| crystal | space group | case | functional | volume per atom [Å3/atom] | experiment |
|---|---|---|---|---|---|
| ZnAlAsSe | R3m, #160 | - | r2SCAN+rVV10 | 23 | - |
| Rh8Cu3Sn6 | C2/m, #12 | without spin polarization | DFT (r2SCAN) | 16 | - |
| Ca2AuN | Cmcm, #63 | - | DFT (PBE) | 20 | volume 19.89 Å³/atom (diffraction) |
| Cu6GaAl | P4/mmm, #123 | - | DFT (r2SCAN) | 12 | - |
| MgCu4Sn | F-43m, #216 | - | DFT (r2SCAN) | 14 | - |
| K2VO2(PO4) | Pc, #7 | - | DFT (r2SCAN) | 15 | K2VO2(PO4) (P21/c): volume 16.20 Å³/atom (296 K, diffraction) |
| CsTaNbS4 | Cmm2 | - | DFT (r2SCAN) | 25 | - |
| Ca3Sn4Se7 | R3, #146 | - | r2SCAN+rVV10 | 27 | - |